DFT results

- Hf$_2$Ir$_2$Zn (space group P4/mbm, No. 127): PET-OMat-S (machine-learned potential) volume 18 Å³ per atom
- ordered GaSe$_{0.625}$S$_{0.375}$ (space group P3m1, No. 156), pressure: 0.5 GPa: r2SCAN+D3(BJ) volume 23 Å³ per atom
- C$_6$H$_2$B$_2$Cl$_2$Se$_4$ (space group P-1, No. 2), -2% (001) biaxial strain: PET-OMAD-S+D3(BJ) (machine-learned potential) volume 17 Å³ per atom
- Cu$_3$As$_2$O$_8$ (space group P-1, No. 2), -0.75% uniaxial strain parallel to [100]: hybrid DFT (HSE06) (remark: not the ground state) volume 12 Å³ per atom [experimental value: unstrained Cu3As2O8 (P21/c): volume = 11.89 Å³/atom (diffraction)]
- Zn$_8$Se$_5$STe$_2$ (space group F222, No. 22): DFT (r2SCAN) volume 20 Å³ per atom
- BaZrPb$_2$O$_6$ (space group P4mm, No. 99): DFT (r2SCAN) volume 15 Å³ per atom
- KNbS3 (space group Amm2), -1.2% uniaxial strain along [001]: PET-OMAD-S (machine-learned potential) volume 23 Å³ per atom
- Hf$_2$NbSnS$_8$ (space group P2/m, No. 10): r2SCAN+D3(BJ) volume 22 Å³ per atom
- gray As (space group R-3m, No. 166): DFT (LDA) volume 20 Å³ per atom [experimental value: volume = 21.30 Å³/atom (4 K, diffraction)]
- AsVO$_4$ (space group I4$_1$/a, No. 88): SCAN volume 11 Å³ per atom
- Pb$_3$SnCd$_2$Se$_6$ (space group P-3m1, No. 164): DFT (r2SCAN) volume 27 Å³ per atom
- chalcopyrite LiInSe$_2$: DFT (PBEsol) volume 26 Å³ per atom
- Nb$_2$MoO$_8$ (space group Cmm2, No. 35), -1.2% uniaxial strain parallel to [010]: PET-MAD-S 1.6 (machine-learned potential) volume 14 Å³ per atom
- La$_2$PbI$_2$ (space group R-3m, No. 166), -1% (001) biaxial strain: r2SCAN+D3(BJ) volume 40 Å³ per atom
- CuHg$_2$AlSe$_4$ (space group I-42m, No. 121): DFT (PBEsol) volume 25 Å³ per atom
- RuPt (space group P4/mmm, No. 123): DFT (r2SCAN) volume 14 Å³ per atom